Computed values

compound, symmetry, case, theory, remark, highest-frequency Γ mode without LO–TO splitting [1/cm], experiment
W2RuNi, "P4/mmm, no. 123", -, BEEF-vdW, without LO-TO splitting, 234, -
In2CoNiSb2, R3m, +0.5% biaxial strain in the (10-10) plane, PET-OMat-S (machine-learned potential), without LO-TO splitting, 184, -
SrBa2PbTeSe3, "Pm, no. 6", -, DFT-r2SCAN, without LO-TO splitting, 145, -
epsilon-Ni3N, -, -, DFT-HSE06, without LO-TO splitting, 645, -
TaPd, P4/nmm, "+1.6% uniaxial strain along [100], other dimensions held", DFT-PBEsol, without LO-TO splitting, 190, -
CdSe, "P4_2/mnm, no. 136", shear strain of +3.6% between the [110] and [001] directions, MACE-MPA-0 (machine-learned potential), without LO-TO splitting, 178, -
SnCl3, "C2/m, no. 12", at a pressure of 2 GPa, r2SCAN+D3(BJ), "doubtful: the cells may differ in a second way, such as a distortion that only some of them made, so their differences needn't come from the stated change; without LO-TO splitting", 389, -
Zr2InS4, "P2/m, no. 10", -, MACE-MPA-0 (machine-learned potential), without LO-TO splitting, 299, -
Au2CdPbS2Se2, "Fmm2, no. 42", keeping the Ag2CdPbS2Se2 lattice, DFT-PBEsol, without LO-TO splitting, 306, -
Sc2C, P-3m1, +1% biaxial strain in the (0001) plane, DFT-HSE06, without LO-TO splitting, 455, -
Y4AsBiSb2, "Cmmm, no. 65", -, DFT-HSE06, without LO-TO splitting, 193, -
TiSnS3Se, "Pm, no. 6", at a pressure of 8 GPa, rVV10, without LO-TO splitting, 348, -
Nb2CrFe, "Fm-3m, no. 225", -, MACE-MPA-0 (machine-learned potential), without LO-TO splitting, 250, -
CaZnOTe, "P6_3mc, no. 186", -, DFT-HSE06, without LO-TO splitting, 591, -
MgPb2SnSe4, C2/m, at 3 GPa, DFT-PBEsol, without LO-TO splitting, 217, -
Sr2PdCu, R3m, -2% biaxial strain in the (11-20) plane, DFT-r2SCAN, without LO-TO splitting, 199, -
Hg2SnPbAs4, "I-42m, no. 121", -, DFT-HSE06, without LO-TO splitting, 220, -
GaB2P3, "P3m1, no. 156", -, SevenNet-0 (machine-learned potential), without LO-TO splitting, 634, -
TaS2, "R-3m, no. 166", -, rVV10, without LO-TO splitting, 361, "TaS2 (2H, P63/mmc): highest zone-centre phonon 404 cm⁻¹ (single crystal, 300 K, Raman spectroscopy)"
Co3Ni, "Pm-3m, no. 221", at a pressure of 4.5 GPa, MEAM (force field), without LO-TO splitting, 293, -
MgLaY, "I4mm, no. 107", shear strain of +2.25% between the [110] and [001] directions, DFT-r2SCAN, without LO-TO splitting, 223, -
NaP3, R-3m, -, DFT-PBEsol, without LO-TO splitting, 744, -
GaPSiS, "P3m1, no. 156", -, PET-OMat-S+D3(BJ) (machine-learned potential), without LO-TO splitting, 492, -
HgCd4Se5, R3m, -, DFT-r2SCAN, without LO-TO splitting, 196, -